According to DFT (r2SCAN), GaN [R3m] (at 2.5 GPa) has a volume of 11.2 Å³ per atom. As measured, GaN (P63mc) at ambient pressure has a volume of 11.52 Å³/atom (diffraction).

At the DFT (PBEsol) level, MgAs4 [P21/c] shows a volume of 23.0 Å³ per atom. In experiments on MgAs4 (P41212), the volume is 22.91 Å³/atom (diffraction).

At the DFT (PBEsol) level, Ba2SrMn2O8 [R-3m] shows a volume of 14.7 Å³ per atom.

According to DFT-LDA, Cs2PtI2Br2 [Pmm2] (remark: doubtful) has a hole mass (harmonic mean over directions) of 3.003 m_e.

According to hybrid DFT (HSE06), KLi2Sb [R-3m] has a density of 2.604 g/cm³, a mean distance to the nearest neighbour of 2.890 Å, a lattice constant a of 4.738 Å, a lattice constant c of 17.20 Å and a mean distance from the K site to its 2 nearest neighbours of 3.267 Å.

At the RS-DDH level, YHBrI [P63mc] (+2% uniaxial strain along [0001]) shows a calculated smallest direct gap of 4.821 eV.

According to hybrid DFT (HSE06), MgB2SeS3 [Cm] (+0.75% biaxial strain in the (100) plane) has a longest distance from Mg to its first shell of neighbours of 2.680 Å and a strain normal to the (100) plane of -0.291 %.

At the DFT (PBEsol) level, chalcopyrite CdSiAs2 shows a lattice constant a of 5.876 Å, a lattice constant c of 10.96 Å, a density of 5.096 g/cm³, a mean distance to the nearest neighbour of 2.430 Å and a mean distance from As to its 4 nearest neighbours of 2.495 Å. In experiments on it, a = 5.884, c = 10.882 Å (chalcopyrite, 298 K) and the density is 5.12 g/cm³ (chalcopyrite, 298 K, X-ray).